Calculated properties

- TaSTe (F-43m): PET-MAD-S 1.6 (machine-learned potential) volume 24.6 Å³ per atom
- ordered AlP0.5As0.5 (P3m1), under biaxial strain of +3.6% in the (0001) plane: PBE volume 23.4 Å³ per atom
- CdK6Te4 (P6_3mc): PBE volume 41.7 Å³ per atom
- SiO2 (Ama2), -2% biaxial strain in the (100) plane: PBEsol volume 14.9 Å³ per atom [measured: unstrained SiO2 (P3221): volume = 12.58 Å³/atom (298 K, diffraction)]
- tetragonal spinel lithium zinc niobate, under biaxial strain of +1% in the (100) plane: SevenNet-0 (machine-learned potential) volume 11.7 Å³ per atom [measured: unstrained LiZnNbO4 (P4322): volume = 11.09 Å³/atom (diffraction)]
- InLuLi2O4 (I-4m2): r2SCAN volume 11.3 Å³ per atom
- NbN (Fm-3m): r²SCAN+rVV10 volume 10.7 Å³ per atom [measured: volume = 10.57 Å³/atom (diffraction)]
- HfGe3O8 (Amm2): SevenNet-l3i5 (machine-learned potential) volume 11.1 Å³ per atom
- hcp rhenium, -0.8% [1-100] uniaxial strain: EAM (force field) volume 14.7 Å³ per atom [measured: unstrained Re (P63/mmc): volume = 14.71 Å³/atom (diffraction)]
- Ti2CN (P-3m1), +1.5% [0001] uniaxial strain: MACE-MPA-0 (machine-learned potential) volume 9.9 Å³ per atom
- lanthanum scandium oxide (R-3c): PBEsol volume 13.1 Å³ per atom [measured: LaScO3 (Pnma): volume = 13.31 Å³/atom (diffraction)]
- Zn2As3I (C2/c), +1.5% [010] uniaxial strain: PBE volume 24.5 Å³ per atom